First-principles data

Task: estimate the PET-OMAD-S (machine-learned potential) result for ordered W₀.₆Mo₀.₄ in No. 12 (under biaxial strain of -1% in the (010) plane).
Answer: volume per atom 15 Å^3/atom

Q: What does SevenNet-0 (machine-learned potential) give for the scandium indium nitride Sc₂InN₃ in No. 139 (-2.25% [001] uniaxial strain)?
A: The volume per atom is 12 Å^3/atom.

Q: What does DFT (PBEsol) give for ordered Si₁.₅Ge₀.₅C in No. 9 (under biaxial strain of +2.4% in the (001) plane)?
A: The volume per atom is 14 Å^3/atom.

Q: What does GFN1-xTB (tight binding) give for the iridium cobalt nickel silicide IrCoNi₂Si₄ in No. 6 (under biaxial strain of -1.2% in the (001) plane) (remark: doubtful: it relaxed to a cell whose proportions differ from the given one's by over 8%)?
A: The volume per atom is 14 Å^3/atom.

Q: What does DFT (LDA) give for Cr₃Re intermetallic in No. 123?
A: The density of states within about 0.2 eV of the Fermi energy is 1.074 states/eV per atom and the Fermi velocity averaged over the Fermi surface is 3.470 10⁵ m/s.

Task: estimate the DFT (PBEsol) result for Ni₃Ru intermetallic in No. 166.
Answer: total magnetic moment per atom 0.3 μB per atom

Q: What does PBE+D3 give for the gold silver antimonide Au₃Ag₃Sb₂ in No. 187 (remark: doubtful: it includes the strain energy of another functional's geometry)?
A: The ΔHf is 0.1 eV/atom.

Task: estimate the DFT (PBEsol) result for SnSiO4 in Cmmm.
Answer: directionally averaged hole effective mass (harmonic mean) 1.364 m₀

Task: estimate the DFT (PBEsol) result for GaAlPAs in No. 25 (-1.6% [010] uniaxial strain).
Answer: volume per atom 21 Å^3/atom

Q: What does DFT (PBE) give for a 2D sheet of molybdenum rhenium sulfide MoReS₄ (both in-plane lattice constants changed by +1%)?
A: The density of states within about 0.2 eV of the Fermi energy is 0.588 states/eV per atom, the strain energy is 1.690 meV atom⁻¹ and the avg. in-plane σ2D (tension > 0) is 0.809 N/m.

Experiment gives unstrained SiO2 (P42/mnm) an optical gap of 8.75 eV (single crystal, 290 K, optical absorption threshold).
Q: What does HSE06@PBE give for SiO₂ in No. 180 (biaxially strained by +2.4% in the (0001) plane, cell otherwise fixed)?
A: The theoretical Eg (direct) is 7.499 eV.

Q: What does DFT (PBEsol) give for Hf2CN in P4/mmm?
A: The ΔHf is -1.6 eV/atom.

Task: estimate the PET-OMAD-S+D3(BJ) (machine-learned potential) result for HfSSe in P3m1.
Answer: elastic stiffness constant C44 21.49 GPa

Task: estimate the DFT (r2SCAN) result for Mn₃Co₃Pt₂ intermetallic in No. 99 (uniaxial [110] strain of +2.4%, laterally clamped) (remark: not the ground state).
Answer: total magnetic moment per atom 2.3 μB per atom

Q: What does PET-MAD-S 1.6 (machine-learned potential) give for Si4GeSn3 in P2 (remark: without LO-TO splitting)?
A: The ω_max(Γ) is 421 1/cm.

Q: What does DFT (r2SCAN) give for TiTaWCo₉ intermetallic in No. 156 (+1.2% [0001] uniaxial strain)?
A: The density of states within about 0.4 eV of the Fermi energy is 0.840 states/eV per atom, the strain energy is 2.240 meV atom⁻¹ and the uniaxial tensile stress (negative in compression) is 5.503 GPa.